- orthorhombic Cs2TiCl4Br2 in Imm2, (110) facet, 18.0 Å thick film: DFT (PBE) E_vac − E_CBM 4.33 eV
- rhombohedral ScSbSe2Te in R3m, nanosheet, layer count 1: AM05 (remark: doubtful) E_vac − E_CBM 4.75 eV
- gamma-stannous fluoride in P41212, (001) facet, 6.1 Å thick film: DFT (PBEsol) E_vac − E_CBM 2.75 eV
- beta-NaFeO2-type zinc germanium nitride, (100) facet, 8.2 Å thick film: DFT (PBEsol) E_vac − E_CBM 4.40 eV
- GaAl3PSb3 in Cm, (010) surface, 10.6 Å film: r2SCAN meta-GGA E_vac − E_CBM 4.36 eV
- monoclinic zirconium titanate in P2/c, (010) facet, 11.0 Å thick film: HSE06 hybrid DFT E_vac − E_CBM 2.42 eV
- rhombohedral rhodium(III) sulfide in R-3c, (0001) facet, 10.6 Å thick film: HSEsol E_vac − E_CBM 4.81 eV
- monoclinic hafnium oxide in P21/c, (001) facet, 7.8 Å thick film: optB88-vdW E_vac − E_CBM 3.38 eV; vs expt.: HfO2 (phase not stated): electron affinity 2.5 eV
- rock-salt magnesium telluride, (001) facet, 9.0 Å thick film: TPSS E_vac − E_CBM 4.30 eV
- lautite (CuAsS) in Pnma, (010) facet, 5.6 Å thick film: DFT (PBEsol) E_vac − E_CBM 4.09 eV
- ferroelectric lithium niobate, (11-20) facet, 5.1 Å thick film: AM05 E_vac − E_CBM 2.59 eV; vs expt.: LiNbO3 (R3c): electron affinity 1.5 eV
- AlSb in F-43m, (110) surface, 4.4 Å film: DFT (PBEsol) E_vac − E_CBM 3.78 eV; vs expt.: electron affinity 3.65 eV (single crystal, (110) face, photoelectric threshold minus gap)
- antifluorite potassium hexabromoplatinate(IV), (111) facet, 6.1 Å thick film: DFT (PBE) E_vac − E_CBM 4.71 eV
- orthorhombic Cd2SSe in Pmn21, (100) facet, 8.4 Å thick film: rVV10 E_vac − E_CBM 4.57 eV
- orthorhombic magnesium carbonate in Pnma, (110) facet, 9.4 Å thick film: HSE06 hybrid DFT E_vac − E_CBM 2.09 eV
- InF3 in R-3c, (11-20) surface, 5.4 Å film: DFT-LDA E_vac − E_CBM 6.56 eV
- chalcopyrite CuTlSe2, (110) facet, 6.2 Å thick film: DFT (PBEsol) E_vac − E_CBM 4.74 eV
- HfZrS2Se2 in Cm, sheet, 1 layer: optB88-vdW E_vac − E_CBM 5.30 eV
- BaTe, (110) film, about 10 Å thick, with Sr for the outermost Ba: PBE0@PBE E_vac − E_CBM 2.10 eV
- corundum-type rhodium(III) oxide, (0001) facet, 9.4 Å thick film: DFT (PBE) E_vac − E_CBM 4.55 eV
- h-BN-type magnesium oxide, (10-10) facet, 12.1 Å thick film: DFT-LDA E_vac − E_CBM 2.50 eV; vs expt.: MgO (Fm-3m): electron affinity 1.2 eV
- trigonal CdZnTe2 in P3m1, (11-20) facet, 9.0 Å thick film: PBE+D4 E_vac − E_CBM 3.46 eV
- BN, sheet: DFT-LDA E_vac − E_CBM 1.53 eV
- lithium thiogallate, (11-20)-cut slab, roughly 8 angstroms thick, using the ordered phase's crystallographic axes, outermost sulfur atoms replaced by tellurium: DFT (PBEsol) E_vac − E_CBM 4.11 eV
- KHS in P21/m, (110) surface, 9.5 Å film: r2SCAN meta-GGA E_vac − E_CBM 0.94 eV
- monoclinic Mg3ZnO4 in C2/m, (010) facet, 6.0 Å thick film: PBEsol+D3(BJ) E_vac − E_CBM 2.94 eV
- rhombohedral InAlAsSb in R3m, (11-20) facet, 8.8 Å thick film: DFT (PBEsol) E_vac − E_CBM 4.09 eV
- hexagonal GdH3O3, (0001) facet, 7.2 Å thick film: DFT (PBE) E_vac − E_CBM 1.91 eV
- δ-gallium selenide in P63mc, nanosheet, layer count 1: r²SCAN+D3(BJ) E_vac − E_CBM 3.62 eV; vs expt.: GaSe (phase not stated): electron affinity 3.35 eV
- 2H-WS2 in P63/mmc, sheet, 3 layers: rev-vdW-DF2 E_vac − E_CBM 4.24 eV; vs expt.: WS2 (R3m): electron affinity 3.62 eV (film, 1 layer, inverse photoemission with UPS)
- rhombohedral nickel bromide in R-3m, nanosheet, layer count 2: PBE+D3(BJ) E_vac − E_CBM 5.22 eV
- GaAl2N3, (010)-cut slab, ~14 Å slab cut parallel to the {110} planes of the cubic parent structure: DFT-LDA E_vac − E_CBM 3.39 eV